{"compound": "TaMo2Se6", "space_group": "Cm", "system": "-1.6% biaxial strain in the (001) plane", "method": "r2SCAN+D3(BJ)", "mean atomic volume [Å3/atom]": 20.3}
{"compound": "SrO (strontium oxide)", "space_group": "Pm-3m", "system": "at a pressure of 5 GPa", "method": "MACE-MPA-0+D3(BJ) (machine-learned potential)", "mean atomic volume [Å3/atom]": 14.5, "measured": "SrO (Fm-3m) at ambient pressure: volume 17.01 Å³/atom (diffraction)"}